{"compound": "In2CN", "space_group": "P4/mmm", "method": "LDA", "average volume per atom [Å3/atom]": 12.7}
{"compound": "K₂La₂Si₃O₁₀", "space_group": "No. 139", "method": "PBEsol", "direction-averaged hole mass m_h (harmonic mean) [mₑ]": 1.346, "G_H [GPa]": 70.61, "Young's modulus (Voigt–Reuss–Hill average) [GPa]": 177.6, "single-crystal elastic constant C11 [GPa]": 255.2, "single-crystal elastic constant C12 [GPa]": 122.0}
{"compound": "WMoS₄", "space_group": "No. 187", "method": "PBE+D3(BJ)", "remark": "without LO-TO splitting", "highest optical phonon frequency at Γ [cm-1]": 467}
{"compound": "rock-salt HfN", "space_group": "Fm-3m", "method": "PBE", "bulk modulus B_0 [GPa]": 270, "experiment": "bulk modulus = 260 GPa"}
{"compound": "WSiGe", "space_group": "No. 153", "system": "+1.5% uniaxial strain along [0001], other dimensions held", "method": "PBEsol", "wavenumber of the lowest-lying optical phonon at the Brillouin zone centre (negative if imaginary) [cm-1]": 125.0}
{"compound": "VW₄Si₁₀", "space_group": "No. 139", "system": "at 2 GPa", "method": "LDA", "density of states within about 0.4 eV of the Fermi energy [states/eV per atom]": 0.213}
{"compound": "half-Heusler titanium cobalt antimonide", "system": "at 6 GPa", "method": "r2SCAN+rVV10", "effective mass of electrons [mₑ]": 1.92}
{"compound": "LiAuSb", "space_group": "No. 216", "system": "+3% uniaxial strain along [110], other dimensions held", "method": "LDA", "nearest-neighbor distance averaged over all atoms [angstrom]": 2.733, "shortest Sb–neighbor distance in the first coordination shell [angstrom]": 2.731, "longest Sb–neighbour distance in the first coordination sphere [angstrom]": 2.749}
{"compound": "WSnS4", "space_group": "P-6m2", "method": "LAK", "remark": "doubtful: the gap is so narrow that the bands may be inverted", "effective mass of electrons [mₑ]": 0.62}
{"compound": "CoAgCu₄", "space_group": "No. 6", "method": "SevenNet-l3i5 (machine-learned potential)", "bulk modulus B_0 [GPa]": 142}
{"compound": "trigonal selenium", "system": "at 1 GPa", "method": "PBE+D3(BJ)", "average volume per atom [Å3/atom]": 23.4, "experiment": "Se (P3221) at ambient pressure: volume = 27.10 Å³/atom (diffraction)"}
{"compound": "PZT 50/50", "space_group": "No. 123", "method": "PBE", "direction-averaged hole mass m_h (harmonic mean) [mₑ]": 0.439}